DFT results

| Formula | Symmetry | Case | Functional | Remark | Formation energy [eV per atom] | experiment |
|---|---|---|---|---|---|---|
| scheelite strontium tungstate | I4₁/a | - | PBE | - | -2.69 | formation enthalpy = -1639 kJ/mol (298 K, Barin's thermochemical tables) |
| Ba₆SbB₃S₁₂ | P2₁/c | - | HSEsol | - | -1.58 | - |
| perovskite KCoF3 | Pm-3m | - | HSEsol | - | -2.70 | - |
| ZnTe | F-43m | - | PBE0 | - | -0.63 | formation enthalpy = -120.5 kJ/mol (zincblende, 298 K) |
| sodium metasilicate | Cmc2₁ | - | revPBE | - | -2.23 | formation enthalpy = -372.06 kcal/mol (298 K, crystalline, from the elements) |
| C15 TaV₂ | - | - | OFR2 | - | -0.11 | - |
| samarium orthophosphate | P2₁/c | - | B3LYP | - | -3.22 | formation enthalpy = -1966 kJ/mol (monazite, powder, 298.15 K, high temperature drop solution calorimetry) |
| NaI | Fm-3m | - | vdW-DF2 | - | -1.39 | formation enthalpy = -288 kJ/mol (298 K) |
| Fe2P-type Pd₂Ge | - | structure from r2SCAN relaxation | RPA | - | -0.56 | - |
| Re₂P | Pnma | - | revPBE+D3 | - | -0.45 | - |
| dichromium nitride | P3̄1m | - | RPBE | - | -0.28 | formation enthalpy = -114 kJ/mol (298 K) |
| Bi4GeTe7 | P-3m1 | - | HSE06, corrected for spin-orbit coupling | - | -0.15 | formation enthalpy = -231.7 kJ/mol (298 K, EMF) |
| t-zirconium dioxide | - | - | LDA | - | -3.80 | ZrO2 (monoclinic, P21/c): formation enthalpy = -1100.6 kJ/mol (298 K) |
| stannite Cu2ZnGeSe4 | I-42m | - | optB88-vdW | - | -0.35 | - |
| X2-YSO | C2/c | - | r2SCAN0 | - | -3.72 | formation enthalpy = -2868 kJ/mol (high-temperature drop solution calorimetry) |
| SrSn₂Se₄ | Fdd2 | - | r2SCAN+D3 | it relaxed far from the starting structure | -0.97 | - |
| lithium trivanadate | P2₁/m | - | LDA | - | -2.59 | - |
| β-silver(I) molybdate | - | - | rVV10 | - | -1.32 | formation enthalpy = -200.4 kcal/mol |
| tetratitanium heptoxide | P1̄ | - | HSE06 | - | -3.14 | formation enthalpy = -3389.6 kJ/mol, or -3.1937 eV/atom (298 K) |
| thorium oxysulfide | P4/nmm | - | r2SCAN+rVV10, corrected for spin-orbit coupling | - | -3.41 | - |
| HgTe | F-43m | - | vdW-DF2 | - | 0.04 | formation enthalpy = -7.6 kcal/mol (298 K) |
| BaZnF4 | Cmc21 | - | B3LYP | - | -3.41 | - |
| double perovskite Cs₂TlAgBr₆ | - | - | PBE | - | -1.04 | - |
| orthorhombic lead(II) chloride | - | - | r2SCAN+rVV10, corrected for spin-orbit coupling | - | -1.36 | formation enthalpy = -359 kJ/mol (orthorhombic) |
| spinel CdSc₂S₄ | - | - | r2SCAN+D4 | - | -1.84 | - |
| defect chalcopyrite zinc thiogallate | - | - | optB86b-vdW | - | -0.78 | - |
| Ba₃ThSe₇ | Imm2 | - | rev-vdW-DF2 | - | -1.70 | - |
| marcasite chromium diantimonide | - | - | PBE+D3 | D3 may have made this false | -0.05 | - |
| K2AgIn3Se6 | C2/c | - | BLYP | - | -0.81 | - |
| MnP-type platinum monogermanide | Pnma | - | vdW-DF-cx | - | -0.48 | formation enthalpy = -91 kJ/mol (by direct synthesis calorimetry) |
| CsCl-type cesium iodide | - | - | r2SCAN0 | - | -1.85 | formation enthalpy = -342 kJ/mol, or -1.77 eV/atom (298 K) |
| Cs₂In₂(Te₄O₁₀)(TeO₃)₂ | P1̄ | - | HSE06, corrected for spin-orbit coupling | - | -1.24 | - |